First-principles data

DFT-r2SCAN gives the (212) surface of Mn2FeRu in P4/mmm a surface energy of 2.27 J/m². DFT-r2SCAN gives the Co3Cu5(01-15) surface in R-3m a surface energy of 1.94 J/m². DFT-r2SCAN gives Nb3Mo in Fm-3m a bulk modulus of 197 GPa. Experiment gives Nb0.75Mo0.25 (alloy, Im-3m) a bulk modulus of 188.8 GPa (298 K, ultrasonic pulse superposition). DFT-PBEsol gives Zr3Co2Ni2Sn3 in I-4m2 a calculated band gap of 0.00 eV. DFT-r2SCAN predicts that Ba2MoN2 in C2/m has a volume of 22.4 Å³ per atom. DFT-r2SCAN gives MnFeSi5 in Cmmm a formation energy of -0.14 eV per atom. DFT-r2SCAN predicts that ScAl35N36 in P3m1 has a formation energy of -1.63 eV per atom. DFT-r2SCAN gives the NiPd2Zn(114) surface in I4/mmm a surface energy of 1.56 J/m². DFT-r2SCAN gives MgCoS2 in R3m a calculated least direct gap of 1.34 eV. DFT-r2SCAN predicts that InGeO in P2/m has a volume of 19.9 Å³ per atom. DFT-PBEsol gives the LiCoNi4Ga2(11-20) surface in R-3m a work function of 4.48 eV. DFT-r2SCAN gives Sc3ZrCo3Pd4Sn4 in R3m a volume of 17.6 Å³ per atom.